DFT results

hexagonal NbInS₄ (space group P-6m2), (0001)-plane biaxial strain: +1.6% by LDA => computed band gap 0.00 eV
trigonal Zn₂MgO₃ (space group P3m1), P3m1-ordered, unlike-pair fraction 17% by r2SCAN => energy relative to the P3m1 order with 33% unlike pairs 1.792 meV/atom
rhombohedral Ru₄GeSi₃ (space group R3) by SevenNet-l3i5 (machine-learned potential) (remark: without LO-TO splitting) => top optical phonon 416 cm⁻¹
CsPbClBr2 (space group P4/mmm) by PET-OMAD-S (machine-learned potential) => lowest optical phonon at the zone centre (negative if imaginary) -33.37 cm⁻¹
rhombohedral AlGaO₃ (space group R3c) by PET-OMAD-S (machine-learned potential) => volume 9.1 Å³ per atom
monoclinic AlIn₂ScN₄ (space group Cm), at the lattice parameters of In₂GaAlN₄ by PBE => computed band gap 1.36 eV
InLiO (space group P-42m) by MACE-MPA-0 (machine-learned potential) => volume 16.8 Å³ per atom
wurtzite AlN (space group P63mc), +3.6% shear strain between [0001] and [1-100] by r2SCAN+D3(BJ)-ATM => energy relative to the unstrained cell 5.165 meV/atom, shear stress 4.446 GPa
tetragonal Mn₃Se₂ (space group P4mm), shear strain of +2.25% between the [100] and [001] directions by PBE => computed band gap 0.00 eV
trigonal ZrCaO₃ (space group P3m1) by LDA (remark: without LO-TO splitting) => top optical phonon 630 cm⁻¹
hexagonal CoRh (space group P-6m2), +2.4% biaxial (10-10) strain at constant perpendicular cell length by vdW-DF => density of states within about 0.2 eV of the Fermi level 1.133 states/eV per atom, mean Fermi velocity 3.563 10⁵ m/s, spin polarisation near the Fermi level -43.42 %, largest spin moment on one atom 1.961 μB, energy relative to the unstrained cell 20.05 meV/atom, mean in-plane stress, positive in tension 9.354 GPa
Ti5WC3 (space group Cm), +3.38% shear strain between [010] and [100] by PET-MAD-S 1.6 (machine-learned potential) => energy relative to the unstrained cell 5.139 meV/atom, shear stress 3.793 GPa
monoclinic Al₃Ga₃In₂N₈ (space group Pm), Pm-ordered, unlike-pair fraction 53% by PET-OMat-S (machine-learned potential) => energy relative to the Pm order with 60% unlike pairs -0.484 meV/atom
tetragonal CoPtB₂ (space group I-4m2) by RPBE => density of states within about 0.2 eV of the Fermi level 0.291 states/eV per atom
rhombohedral AlGaN₂ (space group R3m) by PET-OMat-S (machine-learned potential) => elastic constant C44 98.58 GPa, Poisson's ratio (Hill average) 0.237, Vickers hardness (empirical estimate) 17.35 GPa, longitudinal speed of sound in a polycrystal 8.486 km/s, transverse speed of sound in a polycrystal 4.984 km/s, elastic Debye temperature 735.2 K
Li2CrF6 (space group P42/mnm), -0.5% uniaxial strain along [001] by PBEsol => computed band gap 0.00 eV
cubic TlRb₂SbCl₆ (space group Fm-3m) by PBEsol => density 3.416 g/cm³, mean distance to the nearest neighbour 2.920 Å, lattice constant a 11.13 Å, mean distance from the Sb site to its 6 nearest neighbours 2.625 Å
Ag3Al (space group Fm-3m) by PBE => density of states within about 0.2 eV of the Fermi level 0.276 states/eV per atom, mean Fermi velocity 13.03 10⁵ m/s
C15 Zn₂Mg by PBEsol => volume 15.9 Å³ per atom [measured: Zn2Mg (P63/mmc): volume = 16.23 Å³/atom (diffraction)]
orthorhombic WTa (space group Cmmm) by EAM (force field) => shear modulus (Hill average) 104.6 GPa, Young's modulus (Hill average) 275.0 GPa, energy relative to the Imma structure -4.41 meV/atom, Poisson's ratio (Hill average) 0.315, longitudinal speed of sound in a polycrystal 4.628 km/s, transverse speed of sound in a polycrystal 2.406 km/s
tetragonal MoWSi₄ (space group P4/mmm) by PBE => density of states within about 0.2 eV of the Fermi level 0.086 states/eV per atom
In3PAs2 (space group P3m1) by PET-OMAD-S (machine-learned potential) => bulk modulus 56 GPa
cubic Al₂Y (space group Fd-3m) by PBEsol => density of states within about 0.2 eV of the Fermi level 0.595 states/eV per atom, shear modulus (Hill average) 63.50 GPa, Young's modulus (Hill average) 151.5 GPa, elastic constant C11 179.1 GPa, elastic constant C12 33.74 GPa, elastic constant C44 58.03 GPa [measured: C11 = 171 GPa]
K2NaAlF6 (space group Fm-3m), +1.5% biaxial strain in the (111) plane by HSE06@PBE => computed band gap 8.93 eV
monoclinic TiZrGeSi₃ (space group C2) by PBE => density of states within about 0.2 eV of the Fermi level 0.361 states/eV per atom
orthorhombic GaInAsSb (space group Pmm2) by PBEsol => lattice constant a 4.290 Å, lattice constant b 4.324 Å, lattice constant c 6.115 Å, density 5.580 g/cm³, mean distance to the nearest neighbour 2.583 Å, shortest distance from As to its first shell of neighbours 2.529 Å
glaserite NaK₃S₂O₈, +2.4% biaxial (10-10) strain at constant perpendicular cell length by optB88-vdW => energy relative to the unstrained cell 4.953 meV/atom, mean in-plane stress, positive in tension 2.124 GPa
hexagonal Ba₃C (space group P6₃/mcm) by r2SCAN => computed band gap 0.00 eV
PdNi3Ge2Si2 (space group Pm) by PBE => lattice constant a 5.570 Å, lattice constant b 3.324 Å, lattice constant c 5.916 Å, density 7.337 g/cm³, mean distance to the nearest neighbour 2.367 Å, β of the conventional cell 90.07 °
monoclinic Bi₂AuAgK₄ (space group C2/m) by LDA (VWN) => computed band gap 0.78 eV
trigonal Al₂Cu₉Ru (space group P-3m1), pressure: 2.5 GPa by r2SCAN => volume 11.9 Å³ per atom
triclinic CaGe₂O₅, uniaxially strained by +3% along [010] by HSE06@PBE => computed band gap 4.01 eV